Calculated properties

1. Li2TaNbO6 (R-3): DFT (PBEsol) mean atomic volume 10.7 Å³/atom
2. SnGe2 (P3m1): DFT-LDA mean atomic volume 25.5 Å³/atom
3. rock-salt LuS (Fm-3m): PET-OMat-S (machine-learned potential) mean atomic volume 19.4 Å³/atom [measured: volume = 19.12 Å³/atom (diffraction)]
4. SnGe (F-43m): PET-OMat-S (machine-learned potential) mean atomic volume 30.0 Å³/atom
5. ordered Sc0.25Al0.75N (P-43m), at 4 GPa: DFT-LDA mean atomic volume 10.9 Å³/atom
6. Ge2Sb2S5 (Cm), (001) plane strained biaxially by -1%: MACE-MPA-0 (machine-learned potential) mean atomic volume 24.9 Å³/atom
7. ordered SnS1.25Se0.75 (Cm), (001) plane strained biaxially by -1.5%: PET-OMat-S (machine-learned potential) mean atomic volume 25.0 Å³/atom
8. body-centered cubic V, (110) plane strained biaxially by +1%: EAM (force field) mean atomic volume 14.0 Å³/atom [measured: unstrained V (Im-3m): volume = 13.86 Å³/atom (diffraction)]
9. SnSi2 (C2/m), +1% axial strain in the [001] direction: MACE-MPA-0 (machine-learned potential) mean atomic volume 24.7 Å³/atom
10. stannite Cu2CdSnTe4: DFT (PBEsol) mean atomic volume 29.5 Å³/atom
11. ordered Mg0.5Zn0.5O (R3m), (0001) plane strained biaxially by +2.4%: PET-OMat-S (machine-learned potential) mean atomic volume 12.7 Å³/atom
12. AuCuSnBi (P3m1), +1% biaxial strain in the (11-20) plane: SevenNet-l3i5 (machine-learned potential) mean atomic volume 23.0 Å³/atom
13. HfTiN (Cmmm): DFT (PBE) mean atomic volume 14.0 Å³/atom
14. TaN (P6_3/mmc): DFT (r2SCAN) mean atomic volume 10.8 Å³/atom [measured: volume = 9.89 Å³/atom (diffraction)]
15. B3AlN4 (P3m1): DFT (PBEsol) mean atomic volume 7.0 Å³/atom
16. CdHg2Zn3Te6 (Cm): Stillinger-Weber (force field) mean atomic volume 31.0 Å³/atom
17. TaW (Cmmm), -4.5% uniaxial strain along [010]: MACE-MPA-0 (machine-learned potential) mean atomic volume 16.8 Å³/atom
18. PdNiGe2 (P2_1/m), (001) plane strained biaxially by +1%: PET-MAD-S 1.6 (machine-learned potential) mean atomic volume 14.9 Å³/atom
19. AgCoO2 (R-3m), +1.5% axial strain in the [0001] direction: CHGNet 0.3.0+D3(BJ) (machine-learned potential) mean atomic volume 11.1 Å³/atom
20. CrMoN2 (P-3m1): DFT (PBE) (remark: doubtful) mean atomic volume 9.1 Å³/atom
21. ZrSi3C4 (P3m1): DFT (PBEsol) mean atomic volume 11.7 Å³/atom
22. In3BP4 (P-43m), at 1 GPa: DFT (PBEsol) mean atomic volume 20.9 Å³/atom
23. ZrTa2W3C6 (Cm): PET-OMat-S (machine-learned potential) mean atomic volume 11.1 Å³/atom
24. In3Al3PSb5 (P3m1): PET-MAD-S 1.6 (machine-learned potential) mean atomic volume 30.5 Å³/atom